Computed values

formula, space group, system, theory, remark, result, measured
AlN, F-43m, -, DFT (LDA), -, theoretical electronic band gap 3.23 eV, "band gap = 5.34 eV (zinc blende, indirect)"
ordered Cd0.25Zn0.75S, #115, -, DFT-r2SCAN, doubtful, lattice thermal conductivity parallel to c (300 K) 9.920 W/m·K, -
ZrS3 (zirconium trisulphide), #11, "under uniaxial strain of +3% in the [010] direction, other dimensions fixed", GLLB-SC, -, theoretical electronic band gap 2.46 eV, "unstrained ZrS3 (ZrSe3 type, P21/m): optical gap = 2.2 eV (optical absorption)"
RbSnAs, #160, -, DFT-HSE06, -, lowest zone-centre optic mode frequency (negative when imaginary) 58.58 cm-1, -
SnGe4SSe4, R3m, -3% uniaxial strain along [0001], DFT-HSE06, -, V/N 23.3 Å³/atom, -
Y2BiSbSe6, #6, -, DFT-PBEsol, -, bulk modulus B0 54 GPa, -
SeOF2 (seleninyl difluoride), #11, pressurized to 4 GPa, PET-OMat-S+D3(BJ) (machine-learned potential), -, lowest zone-centre optic mode frequency (negative when imaginary) 84.60 cm-1, -
ordered Cd0.5Hg0.5Se0.5Te0.5, #160, -, WC, -, enthalpy of formation -0.32 eV atom⁻¹, -
Ca2Zn3S5, #160, -, DFT-PBEsol, -, V/N 23.0 Å³/atom, -
S (elemental sulfur), #63, -, vdW-DF3-opt1, -, V/N 23.0 Å³/atom, "S (Fddd): volume = 26.15 Å³/atom (293 K, diffraction)"
TaPd5, #65, (010) plane strained biaxially by +2.4%, DFT-PBEsol, -, V/N 15.1 Å³/atom, -
ZrAgSn, #216, -, OFR2, -, enthalpy of formation -0.12 eV atom⁻¹, -
Co2FeAl, Fm-3m, "-3.6% uniaxial strain along [001], other dimensions held", EAM (force field), without LO-TO splitting, highest phonon wavenumber at q = 0 (without LO–TO splitting) 358 cm-1, -
PbHg4Se4Te, #119, with the lattice vectors of CdHg4Se4Te, MACE-MPA-0 (machine-learned potential), without LO-TO splitting, highest phonon wavenumber at q = 0 (without LO–TO splitting) 155 cm-1, -
NiMn, R-3m, -, r2SCAN+rVV10, -, total magnetic moment per atom 2.02 μ_B/atom, -
PbTe (lead monotelluride), #194, uniaxially strained by +0.8% along [11-20], DFT-r2SCAN, without LO-TO splitting, highest phonon wavenumber at q = 0 (without LO–TO splitting) 107 cm-1, "unstrained PbTe (rock salt, Fm-3m): highest zone-centre phonon = 18 cm⁻¹ (5 K, optical spectroscopy)"